Within a learned potential, on a structure that the potential relaxed and DFT didn't, Li₂PtCd [F4̄3m, No. 216] is found to have a V_MLIP (MLIP-relaxed geometry, not DFT-relaxed) of 15.52 Å3/atom, an E_f (MLIP energy and geometry, not DFT-relaxed) of -0.407 eV/atom and a MLIP energy above competing phases (MLIP-relaxed structure, no DFT relaxation) of 7 meV per atom.

LiNbWO6 [R3] was studied in HSE06, where its static εr equals 36.2.

Within r²SCAN, Ca₂PbO₄ [Pbam, No. 55] is found to have a mean atomic volume of 13.8 Å3/atom. When Ca2PbO4 (Pbam) is measured, the volume is 13.73 Å³/atom (diffraction).

CaGa [Cmcm, No. 63] was studied in anisotropic Eliashberg theory in r2SCAN, where its anisotropic Migdal–Eliashberg critical temperature Tc calculated with r²SCAN equals 1.4 K.

Within r²SCAN, Ba3B6O11F2 [P21] is found to have a mean atomic volume of 12.1 Å3/atom. In experiments on it, the volume is 12.03 Å³/atom (296 K, diffraction).

ordered Hg₀.₅Cd₀.₅P₂ [Pc, No. 7] was studied in r2SCAN+rVV10, where its ΔHf equals -0.09 eV/atom.

MoO₃ [Cc, No. 9] was studied in HSE06, where its theoretical VBM–CBM gap equals 3.69 eV. Experiment gives MoO3 (Pnma) an optical gap of 3.05 eV (approximate).

ordered Ta₀.₅Nb₀.₅TeI [Cm, No. 8] (gap: own, wavelength: 1385, thickness: 500) was studied in r2SCAN+rVV10 with independent particles and r2SCAN+rVV10's gap, where its polarization anisotropy of the absorption onset equals 0.00 eV, its α(1385 nm) equals 3.50 per μm, its maximum theoretical power conversion efficiency (PCE) of a solar absorber layer 500 nm thick equals 16.6 % and its independent-particle electronic dielectric constant equals 14.79.

Within DD-RSH-CAM with spin-orbit coupling, Sr₂ZnSi₂O₇ [P4̄2₁m, No. 113] is found to have a theoretical VBM–CBM gap of 8.18 eV.

ordered K₀.₅Li₀.₅CdBi [P3̄m1, No. 164] was studied in HSE06, where its theoretical VBM–CBM gap equals 0.00 eV.

cubic Laves phase NaPt₂ was studied in r²SCAN, where its minimum over directions of the r2SCAN phonon-limited resistivity ρ at room temperature equals 11.13 μΩ-cm.

LiTiO₂ [I4₁/amd, No. 141] was studied in r²SCAN, where its plasma energy (minimum over polarisation directions) equals 1.75 eV, its flat-surface solar absorptance equals 44 %, its −Re(ε)/Im(ε) at a wavelength of 633 nm equals 0.78, its spectral reflectance at 633 nm equals 69 %, its T_vis (daylight, 10 nm thick film) equals 77 % and its reflectance difference between polarizations at 633 nm equals 36 points.